Calculated properties

r2SCAN meta-GGA predicts that Rb2CaCdAs2 (space group #115) has a V/N of 31.6 Å3/atom.
DFT-LDA predicts that GeSiC2 (space group #160) (at 10 GPa) has a V/N of 10.9 Å3/atom.
BEEF-vdW gives WN2 (space group #181) a V/N of 21.3 Å3/atom. As measured, WN2 (R-3m) has a volume of 13.18 Å³/atom (diffraction).
AM05 predicts that Mo3Co (space group Cmmm) has a V/N of 14.0 Å3/atom.
BEEF-vdW predicts that Ag2ZnSnS4 (space group #121) (+1% biaxial strain in the (001) plane) has a V/N of 24.3 Å3/atom.
DFT (PBEsol) predicts that CsNa2CuO2 (space group #139) has a V/N of 17.5 Å3/atom.
DFT (PBEsol) gives Li2Ga2STe3 (space group C2) a V/N of 26.6 Å3/atom.
vdW-DF2 predicts that Sr2GeSe4 (space group #11) has a V/N of 31.2 Å3/atom. When Sr2GeSe4 (Ama2) is measured, the volume is 28.70 Å³/atom (diffraction).
HSE06 hybrid DFT predicts that NiPdAu2In8 (space group #139) has a V/N of 22.1 Å3/atom.
PET-OMAD-S (machine-learned potential) gives Cd2Zn2S3Se (space group #35) a V/N of 22.6 Å3/atom.
MACE-MPA-0 (machine-learned potential) predicts that Mg2ZrS4 (space group #12) has a V/N of 23.5 Å3/atom.
PET-OMat-S (machine-learned potential) predicts that Li2BaCaAs2 (space group #164) has a V/N of 23.9 Å3/atom.
r2SCAN meta-GGA gives V4AuSnC2 (space group P-6m2) a V/N of 12.9 Å3/atom.
DFT (PBEsol) predicts that Mn2N (space group #58) has a V/N of 9.3 Å3/atom.
DFT-LDA gives Ta2WGe6 (space group #21) a V/N of 15.2 Å3/atom.
HSE06 hybrid DFT gives Au2AgIn2Sn (space group #115) (-0.75% biaxial strain in the (001) plane) a V/N of 23.2 Å3/atom.